In2Ga3AlSb5As [Cm] by MACE-MPA-0+D3(BJ) (machine-learned potential) → incompressibility 53 GPa
TlInTe5 [I-4] by PBEsol → incompressibility 20 GPa
SiAsPO7 [P21] by MACE-MPA-0 (machine-learned potential) → incompressibility 135 GPa
gray arsenic [R-3m] by r2SCAN+D3(BJ) → incompressibility 44 GPa [measured: bulk modulus = 41.2 GPa (single crystal, single-crystal X-ray diffraction in helium at room temperature)]
ordered Sn0.5Si0.5 [Imm2] by GFN1-xTB (tight binding) → incompressibility 62 GPa
Zn4Hg4S4Te3Se [P3m1] by Stillinger-Weber (force field) → incompressibility 68 GPa
zinc-blende Si0.5Ge0.5 [F-43m] by PET-OMat-S (machine-learned potential) → incompressibility 72 GPa
Ta2CSe [Imm2] by PET-OMat-S (machine-learned potential) → incompressibility 206 GPa